- pyrochlore Mn$_2$Y$_2$O$_7$: DFT-PBEsol lattice parameter a 9.855 Å, crystallographic density D$_x$ 5.548 g/cm3, average distance from each atom to its closest neighbor 1.967 Å, min. Mn–1NN distance 1.905 Å, longest Mn–X distance (X = first-shell neighbor) 1.905 Å [experiment: a = 9.902 Å (pyrochlore, 300 K, powder diffraction)]
- Mo$_2$W$_2$S$_5$Se$_3$ in Pm, +2.4% uniaxial strain along [100]: GFN1-xTB (tight binding) average electron effective mass 0.80 mₑ
- cubic perovskite ZrBaO$_3$, started as Amm2: MACE-MPA-0 (machine-learned potential) formation energy from the elements -3.38 eV atom⁻¹ [experiment: formation enthalpy -1780 kJ/mol, or -3.689 eV/atom (298 K, Barin's thermochemical tables)]
- MoW$_2$O$_9$ in Cmmm, -2.25% biaxial strain in the (001) plane: DFT-r2SCAN longest O–X distance (X = first-shell neighbor) 1.907 Å, out-of-plane strain ε$_⊥$ for the (001) orientation 0.283 %
- P$_3$Sb in Pm: DFT-PBE DOS within ~0.2 eV of E$_F$ 0.193 states/eV per atom
- MnP-type NiSi in Pnma, -1.6% biaxial strain in the (001) plane: DFT-PBEsol average volume per atom 11.6 Å3/atom [experiment: unstrained NiSi (Pnma): volume 12.10 Å³/atom (diffraction)]
- Cu$_4$CdMgSi$_2$Se$_8$ in Pm, +1% biaxial strain in the (001) plane: DFT-PBEsol average volume per atom 22.0 Å3/atom
- H$_4$FeMnO$_4$ in P2/m: rVV10 (remark: not the ground state) maximum local spin moment 4.181 Bohr magnetons
- 1T-PtSe$_2$ in P$\bar{3}$m1: rev-vdW-DF2 DOS within ~0.2 eV of E$_F$ 0.226 states/eV per atom, average Fermi velocity 4.156 10⁵ m/s
- NaK$_2$Cl$_3$ in P$\bar{3}$m1, +2.4% biaxial strain in the (0001) plane, other dimensions held: SevenNet-l3i5 (machine-learned potential) elastic strain energy 3.874 meV per atom, mean in-plane stress (negative in compression) 0.841 GPa
- Cu2FeTiSe4 in I-42m: SevenNet-l3i5 (machine-learned potential) θ$_D$ from elastic constants 175.8 K
- TiN in Fm$\bar{3}$m, on the lattice of InN: DFT-PBEsol (remark: without LO-TO splitting) maximum zone-center phonon frequency (no LO-TO splitting) 188 1/cm
- Hg$_3$MgS$_3$Se in Pm: HSE06@PBE theoretical E$_{gap}$ 0.82 eV
- antiperovskite InY$_3$C: revPBE formation energy from the elements -0.60 eV atom⁻¹
- InGa3N4 in P3m1: DFT-r2SCAN harmonic mean of the directional hole effective masses 0.473 mₑ
- Al$_2$PAs in R3m: PBE+D4 average electron effective mass 0.33 mₑ